Measurements on PtNiF6 (R-3) find a volume of 12.00 Å³/atom (diffraction). With PET-OMat-S (machine-learned potential), we obtain for rhombohedral PtNiF6 [R-3] a mean atomic volume of 13 A^3/atom. With r2SCAN+SOC, we obtain for Fr2AsCl5 [I4mm] (-0.75% biaxial strain in the (001) plane) a mean atomic volume of 37 A^3/atom. Calculations on rhombohedral Al3CuNbTa [R3m] (-1% [1-100] uniaxial strain) with PET-MAD-S 1.6 (machine-learned potential) yield a mean atomic volume of 15 A^3/atom. With AM05, we obtain for tetragonal NiIrGe [P4/nmm] a mean atomic volume of 13 A^3/atom. With PBEsol, we obtain for tetragonal ZnBe3O4 [I-42m] a mean atomic volume of 8 A^3/atom. Calculations on rhombohedral Cu2PtCa [R3m] with HSE06 yield a mean atomic volume of 19 A^3/atom. With MACE-MPA-0 (machine-learned potential), we obtain for hexagonal InCuSc [P6_3/mmc] a mean atomic volume of 19 A^3/atom. With PET-OMAD-S (machine-learned potential), we obtain for trigonal In3BN3P [P3m1] a mean atomic volume of 15 A^3/atom. Calculations on rhombohedral Ti2HfSe6 [R-3] with rVV10 yield a mean atomic volume of 24 A^3/atom. With r2SCAN, we obtain for tetragonal Ag2SrP4 [I4/mmm] a mean atomic volume of 22 A^3/atom. Calculations on hexagonal MoHfC2 [P6_3/mmc] with HSE06 yield a mean atomic volume of 11 A^3/atom. Calculations on triclinic ordered ReAs1.5P2.5 [P1] with r2SCAN yield a mean atomic volume of 17 A^3/atom. Calculations on triclinic HgI2Cl [P1] with SCAN+rVV10 yield a mean atomic volume of 36 A^3/atom. Calculations on tetragonal NiRuW2 [P4/mmm] with BEEF-vdW yield a mean atomic volume of 14 A^3/atom. With r2SCAN, we obtain for Ba2HfZrSi2O10 [P-1] a mean atomic volume of 14 A^3/atom. Calculations on tetragonal Zn2MgO3 [I-4m2] (under biaxial strain of +2% in the (001) plane) with MS1 yield a mean atomic volume of 12 A^3/atom.